Q: What does PET-OMat-S (machine-learned potential) give for an isolated sheet of WS2 (+1% biaxial strain in its plane)?
A: The energy difference ΔE with respect to the unstrained lattice is 2.996 meV per atom and the mean normal membrane stress (tension positive) is 1.613 N/m.

Task: estimate the HSE06 result for Co2As (I4/mmm) (remark: doubtful).
Answer: near-Fermi-level density of states (DOS, window half-width ≈ 0.4 eV) 0.325 states/eV per atom

When CH7N7O4 (Pc) is measured, a = 3.599 Å (single crystal, 293 K, single-crystal X-ray diffraction, on the paper's own axes).
Q: What does r2SCAN+D3(BJ) give for CH7N7O4 (Pc) (-2% biaxial strain in the (001) plane)?
A: The a is 3.320 Å, the b is 7.135 Å, the unit cell dimension c is 14.13 Å, the crystallographic density D_x is 1.803 g/cm^3, the ⟨d_NN⟩ is 1.116 Å and the min. O–1NN distance is 1.223 Å.

Task: estimate the PBEsol result for Y2S2Te (P-3m1).
Answer: static ε_r 16.9

Task: estimate the r2SCAN result for Nb3Fe8Zn (P3m1) (remark: not the ground state; doubtful: it includes the strain energy of another functional's geometry).
Answer: formation energy per atom 0.08 eV/atom

Q: What does OFR2 give for Co3CuAl4 (P4/mmm) (+1.2% uniaxial strain along [100])?
A: The near-Fermi-level density of states (DOS, window half-width ≈ 0.2 eV) is 0.403 states/eV per atom.

Task: estimate the r2SCAN+D3(BJ) result for cubic NaNbO3 (remark: doubtful).
Answer: hole eff. mass (directional harmonic avg.) 1.580 m₀

Task: estimate the r2SCAN result for paramontroseite VO2 (Pnma) (-2% uniaxial strain along [001]).
Answer: distance from O to its farthest first-shell neighbor 2.080 Å and mean ε_trans 0.656 %

Q: What does HSE06 give for La4CoNi3O10 (P-1)?
A: The cell volume per atom is 12.8 Å^3/atom.

Q: What does r2SCAN0+SOC give for La2Mo4O15 (P21/c) (-0.5% biaxial strain in the (001) plane)?
A: The calculated band gap is 5.70 eV.

Task: estimate the PBEsol result for TaW5Mo (Fmm2) (-1.5% biaxial strain in the (001) plane).
Answer: near-Fermi-level density of states (DOS, window half-width ≈ 0.2 eV) 0.425 states/eV per atom, energy difference ΔE with respect to the unstrained lattice 12.14 meV per atom and average of the two in-plane principal stresses (tension taken as positive) -8.319 GPa

Task: estimate the PBEsol result for Zr5Tl (Cmmm) (+2.4% biaxial strain in the (010) plane, other dimensions held).
Answer: calculated band gap 0.00 eV

Task: estimate the HSE06 result for SrZrO3 (Pnma) (+2.4% uniaxial strain along [100]).
Answer: calculated min. direct gap 5.309 eV, energy difference ΔE with respect to the unstrained lattice 5.391 meV per atom and uniaxial stress (+ tensile, − compressive) 5.241 GPa

When Li3VO4 (Pmn21) is measured, the optical gap is 3.87 eV (single crystal, UV-visible transmission edge).
Q: What does sX-LDA give for Li3VO4 (P2/c)?
A: The calculated band gap is 3.74 eV.

In the lab, Ag2ZnSiS4 (Pc) shows an optical gap of 3.28 eV (at an unstated temperature, by diffuse reflectance spectroscopy).
Q: What does LDA give for Ag2ZnSiS4 (Pc)?
A: The calculated band gap is 1.50 eV.

Q: What does MACE-MPA-0 (machine-learned potential) give for PdAu5In2 (Pmm2)?
A: The cell volume per atom is 18.5 Å^3/atom.

Task: estimate the r2SCAN result for HfCo4Zn2Ge (P4/mmm).
Answer: formation energy per atom -0.13 eV/atom

Task: estimate the PBEsol result for TiNb4C4 (I4/m).
Answer: near-Fermi-level density of states (DOS, window half-width ≈ 0.2 eV) 0.488 states/eV per atom, G_VRH 156.3 GPa, Hill-averaged Young's modulus 386.0 GPa, second-order elastic constant C11 448.7 GPa, second-order elastic constant C12 123.5 GPa and second-order elastic constant C13 123.5 GPa

Q: What does N12 give for C12Cl8N4S2 (C2/m) (at 1 GPa)?
A: The calculated band gap is 0.17 eV.

Task: estimate the PBEsol result for AuCu5Sn6 (P-3m1).
Answer: formation energy per atom -0.11 eV/atom

Task: estimate the HSE06 result for K2Se5 (C2/m).
Answer: cell volume per atom 29.7 Å^3/atom

Q: What does WC give for MoRu2B4 (Immm) (on the lattice of MoFe2B4)?
A: The near-Fermi-level density of states (DOS, window half-width ≈ 0.2 eV) is 0.508 states/eV per atom.

Q: What does GFN1-xTB (tight binding) give for Pt3ZrTeSe7 (P3m1) (+3% uniaxial strain along [11-20], other dimensions held)?
A: The near-Fermi-level density of states (DOS, window half-width ≈ 0.4 eV) is 0.539 states/eV per atom.

Q: What does PET-OMAD-S (machine-learned potential) give for InGa3Al3Sb7 (R3m)?
A: The second-order elastic constant C44 is 22.49 GPa, the Poisson's ratio (Hill) is 0.270, the Vickers hardness H_V from an empirical formula is 3.871 GPa, the polycrystalline longitudinal sound velocity is 4.019 km s⁻¹, the transverse elastic wave velocity in the polycrystal is 2.256 km s⁻¹ and the Θ_D (elastic) is 241.6 K.

Task: estimate the WC result for AgSc2AsSe2 (I-4m2) (remark: without LO-TO splitting).
Answer: highest optical phonon frequency at Γ 275 cm^-1

Q: What does PET-MAD-S 1.6 (machine-learned potential) give for CaPt2AlSn (P4/nmm)?
A: The G_VRH is 11.43 GPa, the Hill-averaged Young's modulus is 32.73 GPa, the second-order elastic constant C11 is 103.3 GPa, the second-order elastic constant C12 is 61.62 GPa, the second-order elastic constant C13 is 99.17 GPa and the second-order elastic constant C33 is 130.4 GPa.

Task: estimate the GLLB-SC result for Sc2In2Al3N7 (Cm).
Answer: average electron effective mass 0.92 m₀

Q: What does PBEsol give for Au2HgSiS3Se (Cm) (remark: doubtful)?
A: The a is 8.313 Å, the b is 7.751 Å, the unit cell dimension c is 6.858 Å and the ⟨d_NN⟩ (Au site, 4-fold coordination) is 2.640 Å.

Task: estimate the PBEsol result for KNa2YCl6 (R3) (+3% biaxial strain in the (0001) plane).
Answer: cell volume per atom 28.3 Å^3/atom

Task: estimate the r2SCAN result for NiLi6 (R-3m).
Answer: cell volume per atom 16.0 Å^3/atom

Q: What does r2SCAN give for Ag2ZnGeS2Se2 (Fmm2)?
A: The cell volume per atom is 23.1 Å^3/atom.

Q: What does r2SCAN-L give for RuVCoGa (F-43m)?
A: The formation energy per atom is -0.36 eV/atom.